DFT results

We ran GGA-PBEsol on Hg4BeSeTe4 (R3m) (remark: without LO-TO splitting) and found that its top optical phonon is 455 cm⁻¹. When GaAl$_3$SbAs$_3$ (P3m1) is calculated with r²SCAN (remark: without LO-TO splitting), the top optical phonon is 380 cm⁻¹. When wurtzite zinc telluride is calculated with GGA-PBEsol (remark: without LO-TO splitting), the top optical phonon is 183 cm⁻¹. Experiment gives ZnTe (zinc blende, F-43m) a highest zone-centre phonon of 177 cm⁻¹ (single crystal, 300 K, off-resonance Raman). When Rb2NaAgTiTe4 (C222) is calculated with r²SCAN (remark: without LO-TO splitting), the top optical phonon is 281 cm⁻¹. We ran r²SCAN on TaWGeSi3 (P4mm) (-1.6% biaxial strain in the (100) plane) (remark: without LO-TO splitting) and found that its top optical phonon is 408 cm⁻¹. We ran r²SCAN on Sr$_4$SnS$_5$ (I4/mmm) (remark: without LO-TO splitting) and found that its top optical phonon is 268 cm⁻¹. We ran N12 on KYRuH6 (F-43m) (remark: without LO-TO splitting) and found that its top optical phonon is 1813 cm⁻¹. When Mg$_2$Co$_3$Ga (R-3m) is calculated with r²SCAN (remark: without LO-TO splitting), the top optical phonon is 336 cm⁻¹. We ran GGA-PBEsol on W$_3$Rh$_5$ (Amm2) (at a pressure of 4.5 GPa) (remark: without LO-TO splitting) and found that its top optical phonon is 256 cm⁻¹. When half-Heusler MgPtSb (F-43m) ((110)-plane biaxial strain: -0.5%) is calculated with HSE (remark: without LO-TO splitting), the top optical phonon is 246 cm⁻¹. We ran r²SCAN on YIn2AlN4 (I-4) (remark: without LO-TO splitting) and found that its top optical phonon is 646 cm⁻¹. We ran rVV10 on PtS$_6$F$_2$ (C2/m) (cell parameters taken from NiS$_6$F$_2$) (remark: without LO-TO splitting) and found that its top optical phonon is 512 cm⁻¹.